ZrCuAl₅ in No. 123 | MS2 | calculated band gap: 0.0 eV
Pb₅Si₃ in No. 8, at the lattice parameters of Sn₅Si₃ | PET-OMAD-S (machine-learned potential) (remark: without LO-TO splitting) | highest-frequency Γ mode without LO–TO splitting: 337 1/cm
BeO in No. 176 | Tersoff (force field) | volume: 9 A^3/atom [experiment: BeO (P63mc): volume = 6.90 Å³/atom (diffraction)]
MgPb3Se3Te in R3m, on the lattice of CdPb3Se3Te | DFT-HSE06 | lowest optical-branch frequency at the BZ center (negative for an imaginary mode): 34.94 1/cm